Simulation summary

Ba2TiSnO6 (P4mm) by PBE0 → calculated band gap 4.4 eV
ordered MoS1.5Se0.5 (C2/m), 2D sheet, thickness of 2 layers by DFT (LDA) → calculated band gap 1.2 eV [measured: MoS1.5Se0.5 (alloy, P63/mmc): optical gap 1.79 eV (1 layer, photoluminescence)]
SrMg2CO (P3m1) by hybrid DFT (HSE06) → calculated band gap 0.2 eV
Lu4S5O (C2), (100) surface, film thickness 4.9 Å by HSE06+D3(BJ) → calculated band gap 3.2 eV
Y3C2I (P-3m1), (11-20) surface, film thickness 7.5 Å by HSEsol → calculated band gap 1.0 eV
ferroelectric lithium tantalate by PBE0@PBE → calculated band gap 6.4 eV [measured: band gap 4.7 eV]
chalcopyrite copper gallium selenide (I-42d), (110) surface, film thickness 10.1 Å by HSEsol → calculated band gap 1.9 eV [measured: bulk CuGaSe2 (chalcopyrite, I-42d): band gap 1.7 eV (direct)]
LaY3O6 (Cm), (010) surface, film thickness 7.3 Å by DFT-PBEsol → calculated band gap 2.7 eV
9R-zinc(II) sulfide (R3m), (11-20) surface, film thickness 3.8 Å by hybrid DFT (HSE06) → calculated band gap 4.2 eV [measured: bulk ZnS (zincblende, F-43m): band gap 3.54 eV (300 K, direct)]
AlB3N4 (Amm2) by PBEsol+D3(BJ) → calculated band gap 3.0 eV
SnGeSb4Te8 (Cm) by PBE+D3(BJ) (remark: doubtful: the gap is so narrow that the bands may be crossed or inverted) → calculated band gap 0.1 eV
ordered BiBr1.5I1.5 (Cm) by PBE0@PBE → calculated band gap 3.6 eV